DFT results

Compound, Symmetry, System, experimental value, Method, Remark, Calculated band gap [eV]
cubic In2Ge2O7, -, +2.4% uniaxial strain parallel to [111], unstrained In2Ge2O7 (C2/m): band gap 4.43 eV, HSE06@PBE, -, 2.62
SiGe, P2/c, +3% biaxial strain in the (001) plane, "Si0.5Ge0.5 (alloy, amorphous): optical gap 1.43 eV (film, hydrogenated a-Si,Ge:H, about 50 at.% Ge, magnetron sputtered, Tauc plot)", DFT-PBE, -, 0.00
AgIn, #187, +3% isotropic strain within the (0001) plane, -, WC+SOC, -, 0.00
SiGe2C, #115, "ε = +1.5% along [100], all other strain components zero", -, optB88-vdW, -, 0.00
AlTaO4, #119, -, -, DFT-PBEsol, -, 2.31
MoSTe, #164, +1.5% isotropic strain within the (0001) plane, -, DFT-PBE, -, 0.00
ZrTi3O8, #115, -1.5% uniaxial strain parallel to [110], -, DFT-PBEsol, -, 2.09
GaAlO3, Cm, -3% biaxial strain in the (001) plane, "GaAlO3 (alloy, R-3c): band gap 6.45 eV (film, XPS energy-loss onset)", GW (G0W0 from PBEsol), -, 5.35
Mn2FeCo, Pmm2, -, -, LAK, doubtful, 0.00
2H-CuAlO2, P63/mmc, -, -, WC, -, 1.95
TiZr3O8, #139, 4 GPa, -, DFT-r2SCAN, -, 2.18
SnSiO4, C2, at 4 GPa, -, optB88-vdW, -, 2.99
AlSb, F-43m, -, band gap 1.62 eV (300 K), GW (G0W0 from PBE), -, 1.74
ZrSe2, -, 2D form, -, DFT-HSE06, -, 1.01
Pb4HfO6, #167, -, -, PBE0@PBE, -, 3.11
WMoS3Se, #156, -, -, GFN1-xTB (tight binding), -, 1.29
HfPtS2Se2, #156, +2% uniaxial strain parallel to [1-100], -, GLLB-SC, -, 1.09
B2 MnPd, -, -1% uniaxial strain parallel to [001], "unstrained MnPd (P4/mmm): band gap 0 eV (metallic, no gap)", DFT-PBEsol, -, 0.00
Pb2HfTiO6, I4mm, -, -, HSEsol, -, 3.36
WMo3, #10, "biaxially strained by +1.5% in the (001) plane, cell otherwise fixed", -, DFT-PBEsol, -, 0.00
HfNb2O6, C222, -, -, LAK, -, 0.00
WS2, #194, +0.8% isotropic strain within the (0001) plane, "unstrained WS2 (P63/mmc): band gap 1.4 eV (bulk, indirect)", PBEsol0, -, 2.04
LiAgF2, #166, -, -, PW91, -, 1.87
ScB2, P6/mmm, on the lattice of YB2, "unstrained ScB2 (P6/mmm): band gap 0 eV (a metal, no gap)", DFT-PBEsol, -, 0.00
alpha-MoO3, #62, +1% uniaxial strain parallel to [100], "unstrained MoO3 (orthorhombic alpha-MoO3, Pnma): band gap 3.2 eV", HSE06@PBE, -, 3.32
KW2O4, #227, 3 GPa, -, DFT-r2SCAN, -, 0.00
Sr2PbHfO6, #25, -, -, DFT (LDA), -, 0.69
HgZnTe2, #115, -4.5% uniaxial strain parallel to [001], -, HSE06@PBE, -, 0.84
TaP, #187, -1.2% isotropic strain within the (0001) plane, "unstrained TaP (I41md): band gap 0 eV (metallic, no gap)", DFT-r2SCAN, -, 0.00
cubic SrSnO3, Pm-3m, +1% uniaxial strain along [001], "unstrained SrSnO3 (orthorhombic, Pnma): optical gap 3.88 eV (powder, UV-Vis reflectance)", GW (G0W0 from PBE), -, 2.31
TlGaTe2, -, "2D form, in-plane uniaxial ε = -1.5%, ⊥ shortest lattice translation", -, DFT-PBEsol, -, 0.49
SrCaTi2O6, #121, 12 GPa, -, vdW-DF, -, 2.30